Simulation summary

In the lab, CuBr (F-43m) shows an electron mass of 0.28 m_e (from emission band temperature shift, exciton-electron collision emission).
Q: What does LDA give for gamma-CuBr (F-43m) (remark: doubtful: the gap is so narrow that the bands may be inverted)?
A: The m_e* is 0.08 m₀.

Task: estimate the r2SCAN result for Al₂B₂N₃As (No. 38).
Answer: density of electronic states g(E) within roughly 0.2 eV on either side of the Fermi level 0.115 states/eV per atom

Task: estimate the GFN1-xTB (tight binding) result for wurtzite SiGe.
Answer: bulk modulus B_0 76 GPa

Experiment gives CdS (F-43m) a band gap of 2.4 eV (sphalerite).
Q: What does PBEsol give for cubic cadmium(II) sulfide (No. 216)?
A: The calculated min. direct gap is 0.970 eV.

Experiment gives CaCO3 (R-3c) a volume of 12.26 Å³/atom (diffraction).
Q: What does MACE-MPA-0 (machine-learned potential) give for calcium carbonate (No. 160)?
A: The V/N is 12 A^3/atom.

Task: estimate the WC result for LiCrRu2 (Fm-3m) (+1% biaxial strain in the (001) plane, other dimensions held).
Answer: density of electronic states g(E) within roughly 0.2 eV on either side of the Fermi level 0.833 states/eV per atom and average v_F 3.404 10⁵ m/s

In the lab, Si3N4 (P63/m) shows a density of 3.2 g/cm³ (ceramic, hot-pressed, >95% Si3N4) and a = 7.61, c = 2.92 Å (β).
Task: estimate the PBEsol result for beta-trisilicon tetranitride.
Answer: crystal density 3.151 g/cc, ⟨d_NN⟩ 1.741 Å, cell parameter a 7.648 Å, c lattice constant 2.919 Å and minimum pair distance r_min around Si sites 1.738 Å

Task: estimate the SevenNet-l3i5 (machine-learned potential) result for Li4ZrS3O (Cmc21).
Answer: bulk modulus B_0 40 GPa